{"formula": "monoclinic barium magnesium pyrophosphate (BaMgP2O7)", "sg": "P21/c, No. 14", "xc": "r2SCAN", "net spin moment [μB per atom]": 0.00}
{"formula": "BiSb3Te3S3", "sg": "Cm", "xc": "r²SCAN+rVV10", "heat of formation [eV atom⁻¹]": -0.23}
{"formula": "monoclinic Zn3Sn4VP16O48", "sg": "P2, No. 3", "xc": "r2SCAN", "remark": "the magnetic order is undecided", "max. atomic moment [μB]": 2.19, "μ_0M_s [T]": 0.04, "magnetic energy difference ΔE = E_other − E_FM (lowest-energy other order) [meV per magnetic atom]": 0.0}
{"formula": "D8m Cr5Si3", "xc": "PBEsol", "average energy of a set of vacancies [eV]": 1.54}
{"formula": "monoclinic FeCoSi2", "sg": "P21, No. 4", "case": "(0 0 1) surface", "xc": "r2SCAN", "γ_surf [J m⁻²]": 2.18}
{"formula": "rhombohedral Ni2Ga3Ge", "sg": "R3m, No. 160", "xc": "r2SCAN", "incompressibility [GPa]": 125}
{"formula": "monoclinic Hf2Sb2H", "sg": "C2/m, No. 12", "xc": "r2SCAN", "shear modulus of elasticity [GPa]": 67, "E [GPa]": 166}
{"formula": "Cu7In9S16", "sg": "I-4", "case": "no spin", "xc": "r²SCANh", "heat of formation [eV atom⁻¹]": -0.62}
{"formula": "rhombohedral Th2PdZn16", "sg": "R3m, No. 160", "xc": "r2SCAN", "volume [Å^3/atom]": 15.9}
{"formula": "rhombohedral Ba3Co10O17", "sg": "R-3m, No. 166", "xc": "r²SCAN+rVV10", "ρ [g/cm^3]": 6.49, "ΔE vs. competing phases [meV/atom]": 21, "atomization energy per atom [eV atom⁻¹]": 5.21, "D(E_F) [per eV per atom]": 0.45}
{"formula": "monoclinic GaSiO3", "sg": "C2/c, No. 15", "case": "(1 0 0) surface, against: Si", "xc": "r²SCAN+rVV10", "semi-local DFT ionization potential (IP) [eV]": 5.62, "semi-local DFT electron affinity (EA) [eV]": 2.13}
{"formula": "tetragonal TiMo7", "sg": "P4/mmm, No. 123", "case": "(0 0 1) surface", "xc": "r2SCAN", "γ_surf [J m⁻²]": 3.42}
{"formula": "hexagonal GdZnAl", "sg": "P63/mmc, No. 194", "xc": "r²SCAN+rVV10", "shear modulus of elasticity [GPa]": 57, "E [GPa]": 137}
{"formula": "Ca6SnO8", "sg": "Fm-3m", "xc": "HSE06", "theoretical VBM–CBM gap [eV]": 4.92}
{"formula": "LiNbF6", "sg": "R-3", "xc": "HSE06", "theoretical smallest valence-to-conduction band separation at the same k-point [eV]": 7.66, "theoretical E_g (with SOC) [eV]": 7.59}
{"formula": "trigonal HgAs", "sg": "P-3m1, No. 164", "xc": "r²SCAN+D4", "incompressibility [GPa]": 24}
{"formula": "trigonal LiTi3S6", "sg": "P-3m1, No. 164", "xc": "r²SCAN+rVV10", "heat of formation [eV atom⁻¹]": -1.58}
{"formula": "tetragonal ThPd5Al2", "sg": "I4/mmm, No. 139", "xc": "r2SCAN", "incompressibility [GPa]": 154}
{"formula": "cubic MnFe6Ge", "sg": "Fm-3m, No. 225", "xc": "r2SCAN", "max. atomic moment [μB]": 3.83, "μ_0M_s [T]": 1.25, "absolute value of the spin polarization at E_F [%]": 11, "magnetic energy difference ΔE = E_other − E_FM (lowest-energy other order) [meV per magnetic atom]": -23}
{"formula": "monoclinic K2AuI", "sg": "P21/m, No. 11", "xc": "r²SCAN+rVV10", "shear modulus of elasticity [GPa]": 8, "E [GPa]": 22}
{"formula": "tetragonal CaPd2O4", "sg": "I41/a, No. 88", "xc": "r2SCAN", "incompressibility [GPa]": 107}
{"formula": "tetragonal Nb54C", "sg": "P4/mmm, No. 123", "case": "no spin", "xc": "r2SCAN", "ρ [g/cm^3]": 8.50, "atomization energy per atom [eV atom⁻¹]": 6.47, "D(E_F) [per eV per atom]": 1.369}
{"formula": "L21 Co2MnGe", "case": "double counting: fixed, kelvin: 600", "xc": "r²SCAN+DMFT at 600 K with a fixed double counting, paramagnetic", "charge gap of the paramagnetic DMFT solution [eV]": 0.0, "largest long-lived local moment of the paramagnet along a single axis from dynamical mean-field theory [μB]": 3.35, "largest unscreened (instantaneous) local moment along one axis within DMFT [μB]": 3.55, "experiment": "Co2MnGe (L21 Heusler, Fm-3m): band gap 0 eV (metallic, no gap)"}
{"formula": "monoclinic bismuth tetratitanate (Bi2Ti4O11)", "sg": "C2/m, No. 12", "xc": "HSE06", "heat of formation [eV atom⁻¹]": -2.60}
{"formula": "tetragonal LaPdAg2", "sg": "I4/mmm, No. 139", "xc": "r2SCAN", "volume [Å^3/atom]": 20.9}
{"formula": "orthorhombic Sr2Au3Sn", "sg": "Pmm2, No. 25", "xc": "r²SCAN+rVV10", "incompressibility [GPa]": 58}
{"formula": "KPd3O4", "sg": "Pm-3n", "case": "(211) surface", "xc": "r2SCAN", "H adsorption energy (r2SCAN) [eV]": -1.68}
{"formula": "monoclinic AuSc7B24O48", "sg": "C2, No. 5", "xc": "r2SCAN", "heat of formation [eV atom⁻¹]": -2.74}
{"formula": "AgInS2", "sg": "Pna21", "case": "interstitial P", "xc": "the study of a defect in DD-RSH-CAM (with r²SCAN's lattice and size correction)", "DD-RSH-CAM donor transition level below the conduction band minimum [eV]": 1.18, "E_A − E_VBM of the defect (DD-RSH-CAM) [eV]": 1.86, "DD-RSH-CAM depth of the defect's deepest level from the nearer band edge [eV]": 1.04}
{"formula": "Hf3BN2", "sg": "Immm", "case": "(103) surface", "xc": "r2SCAN", "E_vac − E_F [eV]": 3.19}
{"formula": "L12 Pt3Sn", "sg": "Pm-3m, No. 221", "xc": "LDA", "net spin moment [μB per atom]": 0.00}
{"formula": "Y4CS3", "sg": "I4/mmm", "xc": "r2SCAN", "particle elongation (Gibbs–Wulff construction)": 1.24, "flatness of the crystal's equilibrium form": 1, "relative area of the most exposed facet family in the Wulff construction [%]": 61, "average surface energy of the equilibrium crystal shape [J m⁻²]": 0.77, "formation energy E_f of 5 nm NPs [eV atom⁻¹]": -1.742, "sphericity of the equilibrium crystal shape": 0.83}